Crystal  Symmetry  System  Functional  Result  experiment
NaCd₂GaSe₄  I4̄2m, No. 121  -  rev-vdW-DF2  electron effective mass m* 0.11 mₑ  -
PbHfO₃  R3m, No. 160  at 10 GPa  MS-B86bl  average volume per atom 14 Å3/atom  PbHfO3 (Pbam) at ambient pressure: volume = 14.12 Å³/atom (diffraction)